DFT (r2SCAN) run on C36 TaZn2 (P63/mmc) finished: formation energy = -0.16 eV per atom
DFT (r2SCAN) run on Sr3Ga2Ge4 (P31m) finished: formation energy = -0.59 eV per atom
r²SCAN0 run on NaHoF4 (C2/c) finished: formation energy = -4.12 eV per atom; vs experimental value: NaHoF4 (alloy, P-6): formation enthalpy -2308 kJ/mol (298 K, oxide melt solution calorimetry)
r²SCAN+rVV10 run on NaGeNbO5 (Cc) finished: formation energy = -2.44 eV per atom
r²SCAN+U run on KMnVO4 (R-3) finished: formation energy = -2.36 eV per atom
DFT (r2SCAN) run on LaNiSb2 (P4/nmm) finished: formation energy = -0.85 eV per atom
DFT (r2SCAN) run on ordered In0.5Ga0.5F3 (Fm-3m) finished: formation energy = -2.83 eV per atom
hybrid DFT (HSE06) run on ZrSnO4 (Cmmm) finished: formation energy = -2.61 eV per atom
DFT (r2SCAN) run on CaGa2N2 (Pnnm) finished: formation energy = -0.67 eV per atom
DFT (r2SCAN) run on ordered W0.25Mo0.75Re (C2) finished: formation energy = 0.03 eV per atom
r²SCAN+U run on NiPd3O6 (Pmc21) finished: formation energy = -0.69 eV per atom
DFT (r2SCAN) run on Mo3Al2Ge4 (C2) finished: formation energy = -0.21 eV per atom
DFT (r2SCAN) run on CrRh3O6 (R-3) finished: formation energy = -1.26 eV per atom
DFT (r2SCAN) run on ScTiH3 (P4/nmm) finished: formation energy = -0.56 eV per atom
DFT (r2SCAN) run on HgGaAlSiAs4 (I-4) finished: formation energy = -0.26 eV per atom
DFT (r2SCAN) run on MgBe3O4 (Pmn21) finished: formation energy = -2.90 eV per atom
DFT (r2SCAN) run on Pd4Be3Si (R3) finished: formation energy = -0.50 eV per atom
hybrid DFT (HSE06) run on Cu5AgAl6Si11P20Se4 (P1), spin polarization neglected finished: formation energy = -0.42 eV per atom
DFT (r2SCAN) run on Ni2RhIr2 (C2/m) finished: formation energy = 0.02 eV per atom
rev-vdW-DF2 run on Ag5Sb2 (R-3m) finished: formation energy = 0.10 eV per atom
r²SCAN+rVV10 run on ordered Sb2Te2Se0.5S0.5 (R-3m) finished: formation energy = -0.19 eV per atom
DFT (r2SCAN) run on TaC (P63/mmc) finished: formation energy = -0.67 eV per atom; vs experimental value: TaC (phase not stated): formation enthalpy -144.1 kJ/mol (single crystal, 298.15 K, extrapolated to x = 1 from TaC_x data, oxygen bomb calorimetry)
DFT-PBEsol run on RuBe2Al4 (Cmmm) finished: formation energy = -0.26 eV per atom
r²SCAN+U run on Ba3Mn7O10 (Pmmm) finished: formation energy = -2.25 eV per atom
r²SCAN+rVV10 run on TiGeO3 (R3m) finished: formation energy = -2.44 eV per atom
DFT (r2SCAN) run on Cs2RbH3 (P-3m1) finished: formation energy = -0.26 eV per atom
DFT (r2SCAN) run on Ta6GeSb (Pm-3) finished: formation energy = -0.17 eV per atom
r²SCAN+D4 run on BiPo3Te2 (P-3m1) finished: formation energy = -0.04 eV per atom
DFT (r2SCAN) run on CsCu3Se3 (Pm-3n) finished: formation energy = -0.55 eV per atom
DFT (r2SCAN) run on WRe8C (P3m1) finished: formation energy = 0.01 eV per atom
DFT (r2SCAN) run on TlNi3ScHf3Te8 (P3m1) finished: formation energy = -0.84 eV per atom
DFT-PBEsol run on ScMo2C2H (Immm) finished: formation energy = -0.43 eV per atom